Task: estimate the PBEsol+D3(BJ) result for As$_{2}$Ca$_{2}$Sr (space group P$\bar{3}$m1) (+2.4% equibiaxial strain in (0001), other strain components zero).
Answer: calculated minimum direct band gap 1.384 eV

Q: What does rVV10 give for SSe$_{3}$WZr (space group P3m1)?
A: The enthalpy of formation is -0.85 eV atom⁻¹.

Q: What does DFT-HSE06 give for ZrTaSi (space group I4/mmm)?
A: The enthalpy of formation is -0.82 eV atom⁻¹.

Task: estimate the DFT-r2SCAN result for In$_{3}$S$_{2}$Se$_{2}$ (space group C2/m) (biaxial ε$_{∥}$ = -4.5%, (001) plane).
Answer: longest center-to-vertex distance in the In coordination polyhedron 2.833 angstrom and out-of-plane strain ε$_{⊥}$ for the (001) orientation 3.695 %

Q: What does DFT-HSE06 give for BaPtGe3 (space group I4mm)?
A: The cell volume per atom is 21.5 A^3/atom.
In experiments on BaPtGe3 (I4mm), the volume is 21.31 Å³/atom (293 K, diffraction).

Q: What does DFT-r2SCAN give for C$_{4}$NbTaTi$_{2}$ (space group P2/m)?
A: The electronic density of states near the Fermi level (within about 0.2 eV) is 0.293 states/eV per atom.

Q: What does DFT (LDA) give for HfSe$_{2}$ (space group R$\bar{3}$m) (biaxial ε$_{∥}$ = +3%, (0001) plane)?
A: The calculated band gap is 0.21 eV.
In the lab, unstrained HfSe2 (phase not stated) shows a band gap of 1.13 eV (single crystal, 298 K, indirect, E perpendicular to c, optical transmission).

Task: estimate the LDA (VWN) result for NSeTiZr (space group P$\bar{6}$m2).
Answer: electronic density of states near the Fermi level (within about 0.2 eV) 0.427 states/eV per atom

Task: estimate the r2SCAN+rVV10 result for CoITe (space group Pmmn) (uniaxial [100] strain of +1.6%).
Answer: longest center-to-vertex distance in the I coordination polyhedron 2.602 angstrom and ⟨ε$_{⊥}$⟩ -0.505 %

Task: estimate the OFR2 result for Ag$_{2}$GaInTi$_{2}$ (space group P$\bar{6}$m2).
Answer: electronic density of states near the Fermi level (within about 0.2 eV) 0.924 states/eV per atom

Q: What does EAM (force field) give for AlAu$_{8}$ (space group I4/mmm)?
A: The min. optical phonon freq. at Γ (imag. as negative) is 62.90 cm^-1.

Q: What does DFT-HSE06 give for BrLa$_{3}$O$_{4}$ (space group P4/mmm)?
A: The calculated band gap is 3.93 eV.

Task: estimate the r2SCAN+rVV10 result for Hf$_{2}$N$_{6}$NbTa$_{3}$ (space group P$\bar{6}$m2) (remark: doubtful: it includes the strain energy of another functional's geometry).
Answer: enthalpy of formation -1.54 eV atom⁻¹

Q: What does vdW-DF3-opt2 give for LaO$_{3}$Y (space group P$\bar{3}$m1) (2.5 GPa)?
A: The calculated minimum direct band gap is 3.937 eV.

Q: What does EAM (force field) give for Ta3ZrW2 (space group P4/mmm) (+3% uniaxial strain along [001], other dimensions held)?
A: The min. optical phonon freq. at Γ (imag. as negative) is 74.96 cm^-1.

Q: What does DFT-PBEsol give for Ca$_{3}$S$_{2}$Se (space group P$\bar{3}$m1)?
A: The Debye temperature derived from elastic moduli is 409.2 K.

Q: What does DFT-HSE06 give for InSr$_{4}$Zn (space group P4/mmm) (uniaxial [001] strain of -1.2%)?
A: The electronic density of states near the Fermi level (within about 0.2 eV) is 0.672 states/eV per atom, the E$_{strain}$ is 0.391 meV per atom and the stress along the uniaxial loading direction (positive for tension) is -0.250 GPa.

Q: What does RS-DDH give for F$_{3}$H$_{2}$P (space group Cmcm) (1.5 GPa)?
A: The calculated minimum direct band gap is 11.50 eV.

Q: What does DFT (LDA) give for CsIn$_{2}$KPb$_{2}$ (space group P4mm) (+2.25% shear deformation between [100] and [001]) (remark: doubtful)?
A: The electronic density of states near the Fermi level (within about 0.2 eV) is 0.172 states/eV per atom.

Task: estimate the AM05 result for BeO (space group P4$_{2}$/mnm).
Answer: total (electronic + ionic) dielectric constant 6.9
In the lab, BeO (P63mc) shows a static permittivity of 6.7 (at 10 GHz).

Task: estimate the HSE03 result for BaLaZn2Si2 (space group P-3m1) (remark: without LO-TO splitting).
Answer: maximum zone-center phonon frequency (no LO-TO splitting) 299 cm^-1

Task: estimate the DFT-PBEsol result for AsGa$_{3}$Sb$_{2}$ (space group Cmc2$_{1}$).
Answer: cell volume per atom 26.4 A^3/atom

Task: estimate the DFT-PBEsol result for CdMgSTe (space group P3m1).
Answer: enthalpy of formation -0.73 eV atom⁻¹

Task: estimate the PET-MAD-S 1.6 (machine-learned potential) result for Al$_{2}$AuCuO$_{4}$ (space group P$\bar{6}$m2) (remark: without LO-TO splitting).
Answer: maximum zone-center phonon frequency (no LO-TO splitting) 777 cm^-1